Formula	Symmetry	Case	measured	Functional	Remark	Result
titanium(III) nitride (TiN)	P6<sub>3</sub>/mmc	started as wurtzite	-	HSEsol	-	average DOS within approximately ±0.2 eV of the Fermi level 0.387 states/eV per atom; Fermi velocity averaged over the Fermi surface 6.065 10⁵ m/s
ZnHg3S3Te	Pmn21	-	-	DFT (PBEsol)	-	lowest zone-center optical phonon frequency (negative if imaginary) 20.93 cm⁻¹
TiV5Sn2	P-4m2	-	-	HSE06 hybrid DFT	doubtful: it includes the strain energy of another functional's geometry	ΔH<sub>f</sub> -0.14 eV/atom
BaPtSnGe<sub>2</sub>	Fmm2	-	-	r2SCAN meta-GGA	-	a-axis lattice constant 6.672 angstrom; unit-cell parameter b 6.702 angstrom; lattice parameter c 10.52 angstrom; ρ 8.422 g/cm^3; average nearest-neighbor distance 2.772 angstrom; avg. distance from Sn to its 5 NNs 2.824 angstrom
CsSr<sub>2</sub>O<sub>6</sub>I	R-3	-	-	DFT-LDA	-	harmonic mean of the directional hole effective masses 2.814 m₀
Cd<sub>3</sub>HgSSe<sub>3</sub>	Amm2	-	-	SG4	-	Voigt–Reuss–Hill shear modulus 14.81 GPa; polycrystalline Young's modulus (Hill) 40.67 GPa; Poisson's ratio ν<sub>H</sub> in the Hill approximation 0.373; longitudinal sound velocity v<sub>l</sub> (polycrystalline) 3.468 km s⁻¹; polycrystalline transverse sound velocity 1.561 km s⁻¹; Θ<sub>D</sub> (elastic) 173.5 K
Tl2Ga2S3Te	P3m1	-	-	rVV10	without LO-TO splitting	highest Γ-point phonon frequency 249 cm⁻¹
SrCu2O3	Pmmn	-1.5% uniaxial strain along [001]	-	MACE-MPA-0 (machine-learned potential)	-	lowest zone-center optical phonon frequency (negative if imaginary) 24.65 cm⁻¹
WNi<sub>2</sub>Al	P4/mmm	-	-	DFT-LDA	-	average DOS within approximately ±0.2 eV of the Fermi level 0.851 states/eV per atom; Fermi velocity averaged over the Fermi surface 3.693 10⁵ m/s
Cd2Si2P3As	C2	-	-	DFT (PBEsol)	-	bulk modulus B 79 GPa
barium metaphosphate (BaP<sub>2</sub>O<sub>6</sub>)	P-31m	-	-	HSE06 hybrid DFT	doubtful: it includes the strain energy of another functional's geometry	ΔH<sub>f</sub> -2.45 eV/atom
GeSi5C6	Pmm2	-	-	r2SCAN meta-GGA	-	average volume per atom 10.6 Å³ per atom
Pb<sub>7</sub>SSe<sub>5</sub>Te	R3m	-	-	PET-OMat-S (machine-learned potential)	-	average volume per atom 30.3 Å³ per atom
Ni6SnSb	P-6m2	-	-	vdW-DF2	-	lowest zone-center optical phonon frequency (negative if imaginary) 78.45 cm⁻¹
macedonite (lead(II) titanate)	-	-2% uniaxial strain along [100]	unstrained PbTiO3 (P4mm): volume 12.66 Å³/atom (90 K, diffraction)	r2SCAN meta-GGA	-	average volume per atom 13.3 Å³ per atom
BeCd<sub>2</sub>ZnTe<sub>4</sub>	R3m	+3% biaxial strain in the (0001) plane, other dimensions held	-	HSE06 hybrid DFT	-	calculated VBM–CBM gap 1.76 eV
TaRh<sub>5</sub>	Cmmm	-	-	HSE06 hybrid DFT	-	Θ<sub>D</sub> (elastic) 470.9 K
Ca<sub>3</sub>ZnO	Pm-3m	-	-	HSE06 hybrid DFT	-	average DOS within approximately ±0.2 eV of the Fermi level 0.440 states/eV per atom
CsBeAs	C2/m	-	-	PET-MAD-S 1.6 (machine-learned potential)	without LO-TO splitting	highest Γ-point phonon frequency 627 cm⁻¹
In<sub>3</sub>Bi<sub>3</sub>S<sub>2</sub>Se<sub>2</sub>Te<sub>5</sub>	Cm	-	-	r²SCAN+D3(BJ)	-	ΔH<sub>f</sub> -0.42 eV/atom
TiTa2W3	P4/mmm	-	-	EAM (force field)	-	bulk modulus B 227 GPa
LaCr2Si2C	P4/mmm	+1% uniaxial strain along [001]	-	r²SCAN+rVV10	-	average volume per atom 14.5 Å³ per atom
PtO2	P63mc	-1% biaxial strain in the (0001) plane	unstrained PtO2 (P63mc): a = 3.1, c = 8.32 Å (powder); unstrained PtO2 (phase not stated): density 10200 kg/m³ (298 K)	r²SCAN+D3(BJ)	-	a-axis lattice constant 3.097 angstrom; lattice parameter c 8.412 angstrom; ρ 10.79 g/cm^3; average nearest-neighbor distance 2.028 angstrom; minimum first-shell coordination distance d<sub>min</sub> of Pt 2.027 angstrom; longest Pt bond length in the first coordination shell 2.028 angstrom
Ru<sub>2</sub>CoAl<sub>4</sub>	R-3m	+1% uniaxial strain along [11-20]	-	PET-OMat-S (machine-learned potential)	-	total energy per atom referenced to zero strain 0.829 meV per atom; σ<sub>uniaxial</sub> (tensile > 0) 1.847 GPa
Ti3SnN2	P63/mmc	-	-	PET-MAD-S 1.6 (machine-learned potential)	-	elastic tensor component C<sub>44</sub> 103.0 GPa; Poisson's ratio ν<sub>H</sub> in the Hill approximation 0.253; longitudinal sound velocity v<sub>l</sub> (polycrystalline) 6.753 km s⁻¹; polycrystalline transverse sound velocity 3.885 km s⁻¹; Θ<sub>D</sub> (elastic) 551.4 K
Hf<sub>4</sub>CN<sub>2</sub>	I-4m2	-	-	PET-MAD-S 1.6 (machine-learned potential)	without LO-TO splitting	highest Γ-point phonon frequency 568 cm⁻¹
CuSbS	Pmn2<sub>1</sub>	-	-	DFT (PBEsol)	-	average volume per atom 19.0 Å³ per atom
BaSr<sub>2</sub>O<sub>3</sub>	Cmcm	-	-	DFT-LDA	-	formation energy referenced to the P63/mmc phases of BaO and SrO 16.22 meV per atom
MgCdTe2	R3m	-1% uniaxial strain along [0001]	-	HSE06 hybrid DFT	-	calculated VBM–CBM gap 2.18 eV
AlIn<sub>2</sub>Se<sub>2</sub>S<sub>2</sub>	C2/m	-	-	r2SCAN meta-GGA	-	average DOS within approximately ±0.4 eV of the Fermi level 0.219 states/eV per atom; maximum phonon frequency at Γ (simulation cell) 267.4 cm⁻¹; formation energy referenced to the C2/m phases of In<sub>3</sub>Se<sub>2</sub>S<sub>2</sub> and Al<sub>3</sub>Se<sub>2</sub>S<sub>2</sub> 39.95 meV per atom
triclinic Ba1 Cl1 N2 Sr1	P-1, no. 2	-	-	r2SCAN meta-GGA	-	avg. distance from Ba to its 5 NNs 2.778 angstrom
Zr<sub>2</sub>GaC	R3m	-	-	BLYP	-	ΔH<sub>f</sub> -0.76 eV/atom